Task: estimate the PBE+D3(BJ) result for ZrSnSe4 in P-3m1 (-1% biaxial strain in the (0001) plane).
Answer: volume 25 Å³ per atom

Task: estimate the DFT-PBE result for AgFeO2 in Cmcm (+3% uniaxial strain along [100]).
Answer: volume 13 Å³ per atom
Experiment gives unstrained AgFeO2 (R-3m) a volume of 12.39 Å³/atom (diffraction).

Q: What does DFT-PBE give for In2GeSnO7 in Cm?
A: The volume is 14 Å³ per atom.

Task: estimate the MACE-MPA-0 (machine-learned potential) result for cubic Ba<sub>2</sub>BiTaO<sub>6</sub> in No. 225.
Answer: volume 16 Å³ per atom

Q: What does MACE-MPA-0 (machine-learned potential) give for trigonal Sc<sub>3</sub>YIn<sub>2</sub>Ga<sub>3</sub>N<sub>9</sub> in No. 157?
A: The volume is 12 Å³ per atom.

Q: What does PW91 give for HfTa2C3 in Immm?
A: The volume is 12 Å³ per atom.

Q: What does DFT-PBE give for trigonal GaAlN<sub>2</sub> in No. 156 (-1.5% biaxial strain in the (0001) plane)?
A: The volume is 11 Å³ per atom.

Q: What does WC give for Rh in Fm-3m (at 15 GPa)?
A: The volume is 13 Å³ per atom.
Experiment gives Rh (Fm-3m) at ambient pressure a volume of 13.75 Å³/atom (diffraction).

Task: estimate the AM05 result for cubic Y<sub>4</sub>MgZnS<sub>8</sub> in No. 216 (at 0.5 GPa).
Answer: volume 24 Å³ per atom

Task: estimate the PET-OMat-S (machine-learned potential) result for zinc-blende AlAs in F-43m.
Answer: volume 24 Å³ per atom
In experiments on AlAs (F-43m), the volume is 22.67 Å³/atom (diffraction).

Q: What does DFT-PBEsol give for cubic Cd<sub>2</sub>Ta<sub>2</sub>O<sub>7</sub> in No. 227?
A: The volume is 13 Å³ per atom.
Experimentally, Cd2Ta2O7 (Fd-3m) has a volume of 12.71 Å³/atom (diffraction).

Q: What does MACE-MPA-0 (machine-learned potential) give for tetragonal Zr<sub>2</sub>PbSiO<sub>8</sub> in No. 119?
A: The volume is 13 Å³ per atom.

Q: What does DFT-PBEsol give for monoclinic Ti<sub>4</sub>CrMoN<sub>6</sub> in No. 12?
A: The volume is 9 Å³ per atom.

Q: What does DFT-PBE give for α-WO<sub>3</sub> in No. 129 (+1% uniaxial strain along [110])?
A: The volume is 14 Å³ per atom.
Experiment gives unstrained WO3 (P4/nmm) a volume of 13.83 Å³/atom (diffraction).

Q: What does rigid-ion Morse (force field) give for rutile SnO<sub>2</sub> (-1.5% biaxial strain in the (001) plane)?
A: The volume is 12 Å³ per atom.
In experiments on unstrained SnO2 (P42/mnm), the volume is 11.92 Å³/atom (diffraction).

Task: estimate the DFT (LDA) result for tetragonal In<sub>3</sub>NAs<sub>2</sub> in No. 119.
Answer: volume 22 Å³ per atom

Q: What does PET-MAD-S 1.6 (machine-learned potential) give for trigonal YSc<sub>2</sub>Ga<sub>3</sub>N<sub>6</sub> in No. 156?
A: The volume is 11 Å³ per atom.

Q: What does PET-OMAD-S (machine-learned potential) give for monoclinic GeO<sub>2</sub> in No. 15?
A: The volume is 16 Å³ per atom.
Experiment gives GeO2 (P42/mnm) a volume of 9.26 Å³/atom (diffraction).

Task: estimate the CHGNet 0.3.0 (machine-learned potential) result for 2H-AlN (at 12 GPa).
Answer: volume 10 Å³ per atom
When AlN (P63mc) at ambient pressure is measured, the volume is 10.43 Å³/atom (diffraction).

Q: What does vdW-DF-cx give for monoclinic As2 Mo1 P2 W1 in Cm (uniaxial strain ε = +1% along [001])?
A: The volume is 16 Å³ per atom.

Q: What does CHGNet 0.3.0 (machine-learned potential) give for PdNiGe2 in P21/m (-1.5% biaxial strain in the (010) plane)?
A: The volume is 15 Å³ per atom.

Q: What does PET-MAD-S 1.6+D3(BJ) (machine-learned potential) give for monoclinic HfO<sub>2</sub> in No. 14 (+0.75% biaxial strain in the (001) plane)?
A: The volume is 12 Å³ per atom.
In experiments on unstrained HfO2 (P21/c), the volume is 11.53 Å³/atom (diffraction).

Q: What does PBE+D3(BJ) give for trigonal AlBP<sub>2</sub> in No. 164?
A: The volume is 15 Å³ per atom.

Task: estimate the MACE-MPA-0 (machine-learned potential) result for monoclinic Pt<sub>2</sub>Co<sub>2</sub>SiGe<sub>3</sub> in No. 6.
Answer: volume 15 Å³ per atom